DFT results

With r2SCAN with independent particles and HSE06's gap, at long wavelengths, we obtain for Ba3Ge2O4Te3 [R3m] a static birefringence Δn (IPA) of 0.246 and a static refractive index in the independent-particle approximation of 2.14. With DFT (r2SCAN), we obtain for SrPdIn$_4$ [Cmcm] a density of 7.32 g/cm3, an energy relative to competing phases of 2 meV per atom, a cohesive energy of the solid of 3.14 eV atom⁻¹ and a total DOS at the Fermi energy of 0.35 per eV per atom. Calculations on Cs$_2$Bi$_2$GeTe$_5$ [R3m] with r2SCAN+rVV10 yield an average volume per atom of 37 Å³/atom. With r2SCAN+rVV10, we obtain for LuPbBi [P4/nmm] a density of 11.42 g/cm3, an energy relative to competing phases of 177 meV per atom, a cohesive energy of the solid of 3.85 eV atom⁻¹ and a total DOS at the Fermi energy of 0.44 per eV per atom. With DFT (r2SCAN), we obtain for zinc orthosilicate (Zn$_2$SiO$_4$) [I$\bar{4}$2m] a CBM effective mass of 0.38 m₀. With r2SCAN+rVV10, we obtain for K$_2$ZnPb [Cmcm] a calculated direct band gap of 0.63 eV. Calculations on K$_4$LiNb$_3$O$_{10}$ [Cm] with at 0 K, r2SCAN yield a largest linear electro-optic coefficient at constant strain of 22.50 pm/V, a largest n³r at constant strain of 157.9 pm/V and a constant-strain n³r normalised by the permittivity along the field for the most favourable direction of 7.80 pm/V. Calculations on CsCaI3 [Cmcm] with a fit to the RPA's screening (on r2SCAN's bands) yield a screening parameter μ of 1.17 Å⁻¹. Calculations on Ni$_5$Be$_3$Si$_4$ [R$\bar{3}$m] with DFT (r2SCAN) yield a density of 5.49 g/cm3, an energy relative to competing phases of 35 meV per atom, a cohesive energy of the solid of 4.87 eV atom⁻¹ and a total DOS at the Fermi energy of 0.42 per eV per atom. Calculations on caesium antimony iodide (Cs$_3$Sb$_2$I$_9$) [R3m] with r2SCAN+rVV10 yield a magnetic moment per atom of 0.0 Bohr magnetons per atom. Calculations on ScSiB3O8 [Pna21] with DFT (r2SCAN) yield a magnetic moment per atom of 0.0 Bohr magnetons per atom. With DFT (r2SCAN), we obtain for Y3Pd8Sb4 [Fm-3m] a formation energy of -0.9 eV atom⁻¹. With r2SCAN+rVV10, we obtain for NaSnI$_3$ [Imm2] a density of 4.54 g/cm3 and a cohesive energy of the solid of 2.67 eV atom⁻¹. Calculations on PbHgS2 [C2] with HSE06+D3 yield a formation energy of -0.4 eV atom⁻¹. Calculations on yttrium triiodide (YI$_3$) [Cmcm] with r2SCAN+rVV10 yield an average volume per atom of 36 Å³/atom. As measured, YI3 (R-3) has a volume of 42.23 Å³/atom (293 K, diffraction). Calculations on LiInGeS$_4$ [I$\bar{4}$] with DD-r2SCANH with spin-orbit coupling yield a calculated E$_{gap}$ of 4.4 eV.